Q: What does r²SCAN give for a (0001)-oriented Ca2Pd6Sn surface in P-3m1, no. 164 (17.9 Å film)?
A: The theoretical bandgap energy is 0.00 eV.

Q: What does HSE give for a (100)-oriented Na3VBr6 surface in C2, no. 5 (6.7 Å film) (remark: doubtful: the cells may differ in a second way, such as a distortion that only some of them made, so their differences needn't come from the stated change)?
A: The theoretical bandgap energy is 2.87 eV.

Task: estimate the r²SCAN result for a (010)-oriented TiTaAl2C4 surface in C2/m, no. 12 (4.6 Å film).
Answer: theoretical bandgap energy 0.00 eV

Task: estimate the vdW-DF-C09 result for a (010)-oriented Zr2Ti3RuN6 surface in C2/m, no. 12 (9.2 Å film).
Answer: theoretical bandgap energy 0.00 eV

Task: estimate the GGA-PBEsol result for a (110)-oriented Ta2CN surface in Cmc21, no. 36 (8.2 Å film).
Answer: theoretical bandgap energy 0.00 eV

Task: estimate the LDA result for Tl2ZrBr6 in R-3, no. 148.
Answer: theoretical bandgap energy 2.40 eV

Task: estimate the GGA-PBEsol result for LiAg3Cu2P2S8 in C2, no. 5.
Answer: theoretical bandgap energy 1.38 eV

Q: What does HSE give for Nb5S4 in I4/m, no. 87?
A: The theoretical bandgap energy is 0.00 eV.

Q: What does r2SCAN+D3(BJ)-ATM give for SrCa2MgAu4 in R-3m, no. 166?
A: The theoretical bandgap energy is 0.00 eV.

Q: What does GGA-PBEsol give for the (100) surface of BaAg2BSe4 in I-42m (10.2 Å film)?
A: The theoretical bandgap energy is 0.00 eV.

Task: estimate the r²SCAN result for a (110)-oriented Cs2HfCl4Br2 surface in C2/m, no. 12 (12.7 Å film).
Answer: theoretical bandgap energy 4.19 eV

Q: What does GGA-PBEsol give for a (11-20)-oriented BaTiSe3 surface in P3m1, no. 156 (9.0 Å film)?
A: The theoretical bandgap energy is 0.80 eV.
When bulk BaTiSe3 (P31c) is measured, the band gap is 0.2 eV (lowest absorption edge in polarised infrared transmission).